{"formula": "ReTiS2TeSe", "sg": "P3m1, No. 156", "case": "SL with (m, n) = (2, 2)", "xc": "rev-vdW-DF2", "volume [Å³/atom]": 20.7}
{"formula": "GaScS3", "case": "two-dimensional crystal", "xc": "DFT-LDA", "remark": "doubtful", "ionization energy [eV]": 5.21}
{"formula": "TaS2", "case": "two-dimensional crystal, bilayer, one layer rotated by 180°, S directly above S", "xc": "DFT-LDA", "work function [eV]": 6.26}
{"formula": "Ca2TeSe", "sg": "P4/mmm, No. 123", "case": "SL with (m, n) = (3, 3)", "xc": "DFT (PBEsol)", "remark": "doubtful", "mean electron effective mass [m_e]": 0.34}
{"formula": "FeBr2", "case": "two-dimensional crystal, untwisted bilayer, Br over a subsurface Br site of the other layer", "xc": "DFT (PBEsol)", "density of states within about 0.2 eV of the Fermi level [states/eV per atom]": 0.902, "spin polarisation near the Fermi level [%]": -100, "largest spin moment on one atom [μB]": 3.488}
{"formula": "SnTiZrHfO8", "sg": "C222, No. 21", "case": "SL with (m, n) = (2, 2)", "xc": "DFT (PBEsol)", "formation energy [eV/atom]": -2.98}
{"formula": "GeSSe", "case": "two-dimensional crystal, bilayer, one layer rotated by 180°, S directly above S", "xc": "PBE+D3(BJ)", "remark": "doubtful", "work function [eV]": 5.53}
{"formula": "WTaS4", "sg": "P-6m2, No. 187", "xc": "DFT (PBE)", "calculated band gap [eV]": 0.00}
{"formula": "Mg2PbHgSe4", "sg": "P3m1, No. 156", "case": "SL with (m, n) = (2, 2)", "xc": "DFT (PBE)", "remark": "doubtful: it includes the strain energy of another functional's geometry", "formation energy [eV/atom]": -0.75}
{"formula": "Mo4S4Se3Te", "sg": "Pm", "xc": "HSE06@PBE", "calculated band gap [eV]": 1.09}
{"formula": "CoSrO2", "sg": "P4/mmm, No. 123", "xc": "PET-OMat-S (machine-learned potential)", "volume [Å³/atom]": 13.9}
{"formula": "Ge4S2TeSe", "sg": "Pm, No. 6", "case": "SL with (m, n) = (1, 1)", "xc": "DFT (PBEsol)", "mean distance from Te to its 6 nearest neighbours [Å]": 2.899, "mean distance from Se to its 6 nearest neighbours [Å]": 2.833}
{"formula": "PtRh", "sg": "P4/mmm, No. 123", "case": "SL with (m, n) = (3, 3)", "xc": "DFT (PBE)", "resistivity times mean free path, ρλ (along c) [10⁻¹⁶ Ω m²]": 5.062}
{"formula": "NiPdCoFe", "sg": "Pmmm, No. 47", "xc": "DFT (PBEsol)", "volume [Å³/atom]": 11.8}
{"formula": "Ni6MoNb", "sg": "P21/m, No. 11", "case": "SL with (m, n) = (2, 2)", "xc": "SCAN", "density of states within about 0.4 eV of the Fermi level [states/eV per atom]": 0.679}
{"formula": "NiCoLaGe2", "sg": "P4/mmm, No. 123", "case": "SL with (m, n) = (2, 2)", "xc": "vdW-DF-C09", "remark": "doubtful", "net magnetic moment [μB/atom]": 0.10}
{"formula": "BiSbSTe2", "case": "sheet, two layers, turned 180°, Te over Te", "xc": "r²SCAN+rVV10", "remark": "doubtful", "ionization energy [eV]": 6.22}
{"formula": "NbSSe", "case": "two-dimensional crystal, bilayer, 180° twist, Se on top of S", "xc": "PBE+D3(BJ)", "remark": "doubtful", "work function [eV]": 5.86}
{"formula": "Nb2Ti2ZrHfN6", "sg": "P3m1, No. 156", "case": "SL with (m, n) = (2, 2)", "xc": "AM05", "formation energy [eV/atom]": -1.79}
{"formula": "Ti2NbZrGe4", "sg": "Pmmm, No. 47", "case": "SL with (m, n) = (1, 1)", "xc": "DFT (PBE)", "calculated band gap [eV]": 0.00}
{"formula": "InS", "case": "two-dimensional crystal", "xc": "optB88-vdW", "ionization energy [eV]": 6.72}
{"formula": "Na2TaNbO6", "sg": "Pmm2", "case": "1 + 1 superlattice", "xc": "r2SCAN meta-GGA", "mean electron effective mass [m_e]": 0.48}
{"formula": "Sn2Ni2Cu3Ag", "sg": "Pmm2, No. 25", "xc": "DFT (PBEsol)", "formation energy [eV/atom]": -0.02}
{"formula": "InTe", "case": "two-dimensional crystal, bilayer, 0° twist, Te atop Te", "xc": "HSE06@PBE", "ionization energy [eV]": 5.47}
{"formula": "Bi2Se2Te", "case": "two-dimensional crystal", "xc": "r²SCAN+D3(BJ)", "calculated smallest direct gap [eV]": 1.656}
{"formula": "MgHgSe2", "sg": "P63mc, No. 186", "xc": "MS2", "mean electron effective mass [m_e]": 0.07}
{"formula": "Cd4S2TeSe", "sg": "I-42m, No. 121", "xc": "Stillinger-Weber (force field)", "volume [Å³/atom]": 27.7}
{"formula": "ZnCuCeP2", "sg": "P3m1, No. 156", "xc": "PET-OMat-S (machine-learned potential)", "volume [Å³/atom]": 18.6}
{"formula": "TaLaO4", "sg": "C2/c, No. 15", "xc": "SevenNet-0 (machine-learned potential)", "volume [Å³/atom]": 14.1, "expt.": "TaLaO4 (Cmc21): volume 13.61 Å³/atom (diffraction)"}
{"formula": "CuGaSeS", "sg": "P-4", "case": "2 + 2 superlattice", "xc": "BLYP", "hole mass (harmonic mean over directions) [m_e]": 0.185}
{"formula": "ScInN2", "sg": "P3m1", "case": "2 + 2 superlattice", "xc": "DFT (PBEsol)", "density [g/cm³]": 5.351, "mean distance to the nearest neighbour [Å]": 2.107, "lattice constant a [Å]": 3.564, "mean distance from In to its 4 nearest neighbours [Å]": 2.158, "mean distance from Sc to its 4 nearest neighbours [Å]": 2.095}
{"formula": "MgCdSSe", "sg": "P3m1, No. 156", "xc": "DFT (PBEsol)", "volume [Å³/atom]": 25.4}